compound; symmetry; case; method; remark; computed energy band gap [eV]; expt.
LiHfRhGe; F-43m; -; WC; -; 1.59; -
chalcostibite CuSbS2; Pnma; -1.6% uniaxial strain along [010]; DFT (PBEsol); -; 0.61; unstrained CuSbS2 (Pnma): band gap 1.5 eV (approximate)
ordered Mg0.5Zn0.5O; #166; uniaxial ε_[0001] = +1.6%, ε⊥ = 0; hybrid DFT (HSE06); -; 3.91; Mg0.5Zn0.5O (alloy, P63mc): band gap 4.5 eV (film)
ordered Ga0.2Al0.8P; #82; biaxially strained by +1.6% in the (001) plane, cell otherwise fixed; DD-RSH-CAM; -; 2.33; -
Al2Cu2S2TeSe; Cm; on the lattice of Sc2Cu2S2TeSe; DD-RSH-CAM; -; 1.51; -
intermetallic CuIn; #194; uniaxial strain ∥ [1-100]: +1.5%; hybrid DFT (HSE06); -; 0.00; -
intermetallic TiMnAlGa; #139; -; hybrid DFT (HSE06); -; 0.00; -
intermetallic TiW; #227; -; PBEsol+DMFT; -; 0.00; -
Ca2ScNbO6; Fm-3m; -; hybrid DFT (HSE06); -; 4.34; -
Ru2CuAl3; Cmmm; at 5 GPa; SOGGA; -; 0.00; -
CdHOBr; #186; +1.5% (0001) biaxial strain; hybrid DFT (HSE06); -; 2.91; -
ordered BePbP0.5As1.5; #5; -; hybrid DFT (HSE06); -; 0.49; -
intermetallic TaPt; #123; -; HSE12; -; 0.00; TaPt (phase not stated): band gap 0 eV (a metal, no gap)
Ag2SiS3; #36; -; DFT (LDA); -; 0.99; -
InAu2Sb (indium gold antimonide); #6; uniaxial strain ∥ [010]: -1.5%; hybrid DFT (HSE06); doubtful: it relaxed to a cell whose proportions differ from the given one's by over 8%; 0.00; -
ordered Mg0.5Cd0.5GeP2; #82; keeping the MgCdSi2P4 lattice; hybrid DFT (HSE06); -; 1.96; -
CdZn3Hg2S5Se; #8; +1.2% (001) biaxial strain; hybrid DFT (HSE06); -; 1.39; -
ordered Na1.5Rb0.5AgBi; #6; -; hybrid DFT (HSE06); -; 0.69; -
AgSbSn2; P4/mmm; -; DFT (PBEsol); -; 0.00; -
Al3Sb2As; #8; -; hybrid DFT (HSE06); -; 1.23; -
intermetallic NbAu2Ga; #65; -; HSE03; -; 0.00; -
intermetallic Ir2RhAl3; #65; +2% (001) biaxial strain; PBEsol+SOC; -; 0.00; -
L12 Fe3Ge; -; -1.6% (001) biaxial strain; LDA+SOC; -; 0.00; -
ordered Sn0.25Ge0.75Se0.75Te0.25; #6; -; hybrid DFT (HSE06); -; 0.96; -